Computed values

formula  space group  system  functional  remark  result  experiment
CaF2 (calcium fluoride)  -  (010)-oriented film, about 8 Å thick  r2SCAN+D3(BJ)  -  electron affinity 2.0 eV  -
KNa3Ta2Nb2O12  No. 115  -  SevenNet-l3i5+D3(BJ) (machine-learned potential)  -  mean atomic volume 13 Å3/atom  -
W4S3O5  Cm  sheet, 1 layer  optB88-vdW  doubtful  electron affinity 4.0 eV  -
Ga3Al4P7  No. 160  Sn dopant on a P site (site 4 of 7), 3.57% Sn  r2SCAN  doubtful: the moment doesn't fit the electron count, so bands are partly filled on this k-mesh  total magnetic moment per cell 0.556 μB; maximum site-projected spin moment 0.074 μB  -
layered perovskite potassium tetrafluoromanganate(II)  -  (001) facet, 19.7 Å film  LDA  -  electron affinity 1.3 eV  -
V2HfTa2C5  No. 44  (010) facet, 8.8 Å film  PBE  -  near-Fermi-level density of states (DOS, window half-width ≈ 0.2 eV) 0.434 states/eV per atom  -
Ti2HfCN2  No. 44  (010) facet, 6.5 Å film  r2SCAN  -  near-Fermi-level density of states (DOS, window half-width ≈ 0.2 eV) 0.313 states/eV per atom  -
boehmite (HAlO2)  No. 36  neutral vacant O site (4-fold site), under +0.8% of biaxial strain in the (010) plane, 32-atom cell, from the pure elements  PBE+D3  doubtful: it includes the strain energy of another functional's geometry  formation enthalpy 7.2 eV  -
Ru2Fe2PdNi3  No. 99  -  PBE  -  near-Fermi-level density of states (DOS, window half-width ≈ 0.4 eV) 1.255 states/eV per atom; spin polarization around the Fermi energy -20.32 %; maximum site-projected spin moment 2.871 μB  -
WCoSi  Pnma  -  PBE  doubtful: it includes the strain energy of another functional's geometry  heat of formation -0.4 eV per atom  -
Zr3Ge3N8  No. 5  Ga dopant on a Ge site (site 2 of 2), 1 in 6  HSEsol  -  theoretical largest gap near EF 2.061 eV; theoretical HOMO-LUMO energy gap ΔEHL 0.280 eV; total magnetic moment per cell 1 μB; maximum site-projected spin moment 0.259 μB  -
Ni3CuAl4  R-3m  Ga substituting for Al (14-fold site), 6.25% Ga  PBE  -  near-Fermi-level density of states (DOS, window half-width ≈ 0.4 eV) 0.328 states/eV per atom  -
MnCoFe5Ni  No. 123  -  PET-OMat-S (machine-learned potential)  -  heat of formation 0.0 eV per atom  -
Si3C2Ge  P21  P substituting for Ge, 1 in 4  PBEsol  -  near-Fermi-level density of states (DOS, window half-width ≈ 0.4 eV) 0.185 states/eV per atom  -
CsRbO6Cl2  R3m  neutral Cl vacancy (site 1 of 2), 30-atom cell  PBE  -  theoretical largest gap near EF 2.758 eV; theoretical HOMO-LUMO energy gap ΔEHL 1.193 eV  -
Nb2CrCo3  No. 194  Zn dopant on a Cr site, 16.7% Zn  r2SCAN  -  lattice parameter along the a axis 4.820 angstrom; c 7.571 angstrom; average nearest-neighbor distance at the 6-coordinate dopant site 2.429 angstrom; ΔV_atom/V_atom 0.344 %  -
PtNiGeSi  No. 31  (100) facet, 7.1 Å film  PET-OMat-S (machine-learned potential)  -  surface energy 1.3 J/m²  -
defect chalcopyrite CdAl2Te4  I-4  neutral Al-on-Cd antisite, 35-atom cell, from the pure elements  MACE-MPA-0 (machine-learned potential)  -  formation enthalpy 0.5 eV  -
Ni2GeSi  Pmn21  (100) surface, 10.2 Å film  optB88-vdW  -  workfunction 4.6 eV  -
Ti3SeS2  No. 8  (010) facet, 6.5 Å film  PBEsol  -  avg. NN distance rNN 2.408 angstrom; film thickness (nucleus to nucleus) 5.690 angstrom; shortest interatomic distance d_min 2.350 angstrom  -
Ge2BiSb3Te8  No. 6  neutral vacant Sb site (next to 3 Sb and 3 Te), 28-atom cell  PBEsol  -  average outward relaxation of the first-neighbor shell around the defect -0.135 angstrom; greatest distance moved by any host atom 0.303 angstrom  -
6R-lead iodide  -  isolated sheet, 3 layers  PBE+D3(BJ)  -  IP 6.2 eV  -
stishovite (silica)  No. 136  Sn dopant on a Si site, 1 in 16  PBEsol+D3(BJ)  -  theoretical largest gap near EF 4.356 eV; theoretical HOMO-LUMO energy gap ΔEHL 4.356 eV  undoped SiO2 (P42/mnm): optical gap 8.75 eV (single crystal, 290 K, optical absorption threshold)
Ti (titanium)  No. 191  (10-10) facet, 10.6 Å film  rev-vdW-DF2  -  workfunction 3.6 eV  Ti (P63/mmc): work function 4.33 eV
NiAl (nickel monoaluminide)  -  (110)-oriented film, about 8 Å thick  PBEsol  -  workfunction 4.8 eV  -
AgAlS2  P3m1  (11-20) surface, 5.2 Å film  r2SCAN  -  IP 5.6 eV  -
W2SSe3  P3m1  Bi substituting for W (next to 3 S and 3 Se), 1 in 8  PBE+D3(BJ)  doubtful: the moment doesn't fit the electron count, so bands are partly filled on this k-mesh  total magnetic moment per cell 0.506 μB; maximum site-projected spin moment 0.093 μB  -
CdAl2HfO6  No. 164  -  MACE-MPA-0 (machine-learned potential)  -  heat of formation -2.8 eV per atom  -
Sc3AlN4  No. 12  (010) facet, 4.6 Å film  PBEsol  -  electron affinity 3.3 eV  -
paraguanajuatite (bismuth selenide)  -  isolated sheet, 3 layers  r2SCAN+D3(BJ)  -  energy of cleavage 0.3 J/m²  -
3R-MoS2  R3m  sheet, 1 layer  PBE+D3(BJ)  -  electron affinity 4.1 eV  MoS2 (P63/mmc): electron affinity 4 eV
TaSTe  I-4m2  neutral Te vacancy, 24-atom cell, from the pure elements  PBE  doubtful: it includes the strain energy of another functional's geometry  formation enthalpy 1.1 eV  -